First-principles data

Crystal	Space group	System	measured	Theory	Remark	Result
Ba3ZrNb2O9	P-3m1, trigonal	-	-	DFT (r2SCAN)	-	density of states within about 0.4 eV of the Fermi energy 0.236 states/eV per atom
(110) ordered Zr0.5Ti0.5GeSi surface	F222, orthorhombic	thickness t = 6.5 Å	-	DFT-PBEsol	-	γ_surf 1.91 J/m²
ZrGeSi4N8	Pm	-	-	DFT-PBEsol	-	harmonic mean of the directional hole effective masses 1.166 m0
(11-20) elemental silver surface	R-3m, rhombohedral	thickness t = 8.6 Å	-	LDA (VWN)	-	density of states within about 0.2 eV of the Fermi energy 0.343 states/eV per atom
ordered As2SSeBr1.5Cl0.5	Pm, monoclinic	-	-	PBE+D3(BJ)	-	calculated energy gap 1.17 eV
hexagonal NiSe	P63/mmc	Fe substituting for Ni, 1 in 16	-	DFT-PBEsol	-	substitution energy 0.36 eV
CsI3	Pnma	-	band gap 1.79 eV (single crystal)	DFT (LDA)	-	calculated energy gap 1.79 eV
ordered K0.5Na0.5HS	Pm, monoclinic	-	-	DFT-PBE	-	a-axis lattice constant 4.227 angstrom; unit-cell parameter b 4.947 angstrom; lattice constant c 6.327 angstrom
(101) LaRu2P2 surface	I4/mmm, tetragonal	thickness t = 7.5 Å	-	DFT (r2SCAN)	doubtful: it includes the strain energy of another functional's geometry	γ_surf 1.56 J/m²
Sn6Ge3Si5	Cm, monoclinic	Sb(Sn) center (site 2 of 6), 16.7% Sb-doped	-	DFT-PBE	-	density of states within about 0.4 eV of the Fermi energy 0.249 states/eV per atom
In4AlP3As2	Cm	(010) surface, 6.2 Å film	-	DFT (LDA)	doubtful: it includes the strain energy of another functional's geometry	γ_surf 0.85 J/m²
MnGa2S4	-	Bi substituting for Mn in a sheet, 1 in 4	-	DFT-PBE	-	density of states within about 0.4 eV of the Fermi energy 0.273 states/eV per atom; spin polarization near the Fermi level 5.72 %; total spin magnetic moment of the cell 13.63 Bohr magnetons; maximum spin magnetic moment on a single atom 3.940 Bohr magnetons
BaHgO2	R-3m, rhombohedral	-	a = 4.099, c = 19.355 Å (powder, diffraction)	DFT-PBEsol	-	a-axis lattice constant 4.096 angstrom; lattice constant c 19.21 angstrom
SrIrP	P213	neutral P vacancy, 24-atom cell	-	DFT-PBEsol	-	density of states within about 0.4 eV of the Fermi energy 0.426 states/eV per atom
Ge5STe4	Cm	(010) surface, 6.1 Å film	-	HSE06@PBE	-	calculated energy gap 0.81 eV
LaPd2Sb2	P4/nmm, tetragonal	neutral V(Sb) center (4-fold site), supercell of 30 atoms	-	DFT-PBEsol	-	density of states within about 0.4 eV of the Fermi energy 0.446 states/eV per atom